DFT results

SG4 run on B₂AsN (space group P4̄m2), +1.5% biaxial strain in the (001) plane (remark: without LO-TO splitting) finished: highest-frequency Γ mode without LO–TO splitting = 820 cm^-1
HSE06 hybrid DFT run on Os₆AlSi (space group P4/mmm), on the lattice of Ni6AlSi finished: lowest zone-center optical phonon frequency (negative if imaginary) = -90.99 cm^-1
SevenNet-l3i5 (machine-learned potential) run on Ni5Ge (space group Cmmm) finished: V/N = 11.2 Å³/atom
optPBE-vdW run on AgHg₂GaSe₂S₂ (space group Fmm2) finished: V/N = 26.7 Å³/atom
r2SCAN meta-GGA run on Mg5TeSe4 (space group Immm) finished: V/N = 21.7 Å³/atom
r2SCAN meta-GGA run on MgCdZnO₃ (space group P3m1), +1.5% uniaxial strain along [1-100] finished: V/N = 13.3 Å³/atom
DFT (PBEsol) run on SrYIr₄ (space group F4̄3m) (remark: without LO-TO splitting) finished: highest-frequency Γ mode without LO–TO splitting = 211 cm^-1
r2SCAN meta-GGA run on Al₅Ge (space group Cmmm) finished: V/N = 16.2 Å³/atom
SevenNet-0+D3(BJ) (machine-learned potential) run on MgSc₂GeO₆ (space group R3) finished: compression modulus = 166 GPa
DFT-LDA run on lithium oxide (space group P4₂/mnm) finished: mean electronic dielectric constant ε_∞ = 3.031, directionally averaged long-wavelength refractive index = 1.741, birefringence Δn (n_e − n_o) = -0.139 [experiment: Li2O (Fm-3m): electronic permittivity = 2.68 (infrared reflectivity); Li2O (antifluorite (C1), Fm-3m): refractive index = 1.644 (at 589 nm)]
PET-MAD-S 1.6 (machine-learned potential) run on RaBaSe₂ (space group R3̄m) finished: modulus of rigidity (Hill average) = 22.93 GPa, Young's modulus (Voigt–Reuss–Hill average) = 56.47 GPa, elastic modulus C11 = 63.20 GPa, elastic modulus C12 = 17.52 GPa, elastic modulus C13 = 24.23 GPa, elastic modulus C33 = 57.24 GPa
HSE06 hybrid DFT run on YMo5 (space group P4/mmm) finished: N(E) within ~0.2 eV of E_F = 0.615 states/eV per atom
PET-MAD-S 1.6 (machine-learned potential) run on WMoC (space group P3̄m1) (remark: without LO-TO splitting) finished: highest-frequency Γ mode without LO–TO splitting = 611 cm^-1
MVS run on ordered Sc₀.₅Ga₀.₅N (space group R3̄m), at 7.5 GPa finished: theoretical E_g (direct) = 3.458 eV
MACE-MPA-0 (machine-learned potential) run on PbZn3Se4 (space group P-43m) finished: lowest zone-center optical phonon frequency (negative if imaginary) = 29.04 cm^-1
r2SCAN+D3(BJ) run on mercurous bromide (space group I4/mmm), on the lattice of HgCl finished: theoretical E_g (direct) = 2.786 eV